ordered RuGe<sub>0.25</sub>Si<sub>0.75</sub> (P2<sub>1</sub>) by SevenNet-l3i5 (machine-learned potential) => formation energy -0.55 eV/atom
vacancy-ordered double perovskite Cl<sub>6</sub>Cs<sub>2</sub>W by revTPSS => volume 31.2 Å³/atom; vs measured: volume 29.87 Å³/atom (293 K, diffraction)
Hf<sub>2</sub>N<sub>4</sub>NbZr (P2/m), (001) biaxial strain, ε = +2.4% by DFT (PBE) => density of states within about 0.2 eV of the Fermi level 0.384 states/eV per atom, energy relative to the unstrained cell 17.71 meV/atom, mean in-plane stress, positive in tension 9.994 GPa
In5PAs4 (I-4m2) by DFT (PBE) => density 5.185 g/cm³, mean distance to the nearest neighbour 2.654 Å, lattice constant a 4.349 Å, lattice constant c 30.64 Å, mean distance from the In site to its 4 nearest neighbours 2.660 Å
CaNi<sub>2</sub>P<sub>2</sub> (I4/mmm) by PET-OMat-S (machine-learned potential) => volume 14.3 Å³/atom
O<sub>2</sub>Si (Pna2<sub>1</sub>), +3.6% strain along [010], no Poisson relaxation by PET-OMat-S (machine-learned potential) => energy relative to the unstrained cell 3.571 meV/atom, uniaxial stress, positive in tension 2.008 GPa
ordered Al<sub>0.5</sub>Ga<sub>0.5</sub>N (P4/mmm) by HSEsol => computed band gap 2.40 eV
AsCrMg (Pnma) by DFT (PBE) => lattice constant a 6.931 Å, lattice constant b 3.982 Å, lattice constant c 7.500 Å
rock-salt BN by GFN1-xTB (tight binding) => shear modulus (Hill average) 288.5 GPa, Young's modulus (Hill average) 689.2 GPa, energy relative to the P-6m2 structure 1696 meV/atom, Poisson's ratio (Hill average) 0.195; vs measured: BN (cubic, F-43m): Poisson's ratio 0.121 (298 K, isotropic aggregate average from single-crystal elastic constants); BN (zincblende, F-43m): shear modulus 410 GPa (ceramic, resonance ultrasound spectroscopy with micromechanics correction); BN (α, P63/mmc): Young's modulus 84.83 GPa (ceramic, 298 K, hot-pressed, parallel to pressing direction)
Chevrel-phase Mo<sub>6</sub>NdS<sub>8</sub> by DFT (PBEsol) => density of states within about 0.4 eV of the Fermi level 0.704 states/eV per atom, spin polarisation near the Fermi level 46.43 %, largest spin moment on one atom 3.044 μB
BiTe (Fm-3m), +1.5% biaxial strain in the (110) plane by DFT-LDA => lowest optical phonon at the zone centre (negative if imaginary) 97.41 cm⁻¹
Al4SbPAs2 (Pm), -2% biaxial strain in the (001) plane by DFT (PBEsol) => longest distance from Sb to its first shell of neighbours 2.607 Å, strain normal to the (001) plane 1.141 %
C<sub>3</sub>TaTiV (I4mm), +1.6% biaxial strain parallel to (001), zero out-of-plane strain by r2SCAN meta-GGA => density of states within about 0.2 eV of the Fermi level 0.438 states/eV per atom
AgCl<sub>6</sub>K<sub>2</sub>Lu (Fm-3m) by r2SCAN meta-GGA => volume 28.9 Å³/atom
Co<sub>2</sub>Fe<sub>3</sub>Ni<sub>7</sub> (P-4m2), (001) biaxial strain, ε = -2.4% by SevenNet-0 (machine-learned potential) => energy relative to the unstrained cell 5.985 meV/atom, mean in-plane stress, positive in tension -3.618 GPa
BCo<sub>4</sub>Tm (P6/mmm) by DFT (PBE) => formation energy -0.32 eV/atom
La<sub>2</sub>O<sub>6</sub>SnZn (R-3) by SevenNet-l3i5 (machine-learned potential) => formation energy -2.49 eV/atom
CrMoN<sub>2</sub> (Pmm2) by DFT (PBEsol) => formation energy -0.61 eV/atom
MoO<sub>6</sub>Re (Cmmm), (100) biaxial strain, ε = -1.5% by PET-MAD-S 1.6 (machine-learned potential) => volume 14.3 Å³/atom
Ba<sub>2</sub>Si (Fm-3m) by DFT (PBEsol) => lattice constant a 7.832 Å, density 4.185 g/cm³, mean distance to the nearest neighbour 3.391 Å, shortest distance from Ba to its first shell of neighbours 3.391 Å, longest distance from Ba to its first shell of neighbours 3.391 Å
1T-HfSe<sub>2</sub> (P-3m1), (0001) biaxial strain, ε = +0.5% by PBE+D3(BJ) => lattice constant a 3.734 Å, lattice constant c 6.054 Å, density 7.641 g/cm³, mean distance to the nearest neighbour 2.673 Å, shortest distance from Hf to its first shell of neighbours 2.673 Å, longest distance from Hf to its first shell of neighbours 2.673 Å; vs measured: unstrained HfSe2 (P-3m1): density 7.46 g/cm³; unstrained HfSe2 (octahedral coordination, P-3m1): a = 3.748, c = 6.159 Å
Pt3Au (Pm-3m) by DFT (PBEsol) (remark: doubtful) => mean Fermi velocity 3.662 10⁵ m/s
HfNbS<sub>4</sub>, 2D sheet, +1% equibiaxial in-plane strain by WC => density of states within about 0.2 eV of the Fermi level 0.439 states/eV per atom
CuMnO<sub>2</sub> (P-1), +2.4% biaxial strain parallel to (100), zero out-of-plane strain by PET-OMat-S (machine-learned potential) => energy relative to the unstrained cell 13.49 meV/atom, mean in-plane stress, positive in tension 7.038 GPa
GeHf<sub>3</sub>O<sub>8</sub> (Amm2) by MACE-MPA-0 (machine-learned potential) => formation energy -3.17 eV/atom
Ta3VC4 (Pmmm) by vdW-DF-cx => volume 10.6 Å³/atom
N<sub>2</sub>SiZn (Ima2) by PET-MAD-S 1.6 (machine-learned potential) => lowest optical phonon at the zone centre (negative if imaginary) -230.2 cm⁻¹
L10 FePd, P = 2.5 GPa by DFT (PBE) => density of states within about 0.2 eV of the Fermi level 0.678 states/eV per atom, mean Fermi velocity 4.520 10⁵ m/s, spin polarisation near the Fermi level -58.99 %, largest spin moment on one atom 3.016 μB; vs measured: FePd (P4/mmm) at ambient pressure: ordered moment 3.01 μB (for Fe, extrapolated from room temperature to 0 K, by neutron diffraction)
CoCu<sub>2</sub>S<sub>4</sub>Si (I-42m), P = 5 GPa by DFT (PBEsol) => density of states within about 0.4 eV of the Fermi level 0.417 states/eV per atom, largest spin moment on one atom 1.819 μB
NaBiS2 (I41/amd) by PBE+D3(BJ) => formation energy -0.87 eV/atom
CaGa<sub>5</sub> (F-43m), P = 1 GPa by DFT-LDA => density of states at the Fermi level 0.595 states/eV per atom
ordered CdTe<sub>0.5</sub>Se<sub>0.5</sub> (Cm), -1.5% [010] uniaxial strain by PET-MAD-S 1.6 (machine-learned potential) => energy relative to the unstrained cell 0.838 meV/atom, uniaxial stress, positive in tension -0.564 GPa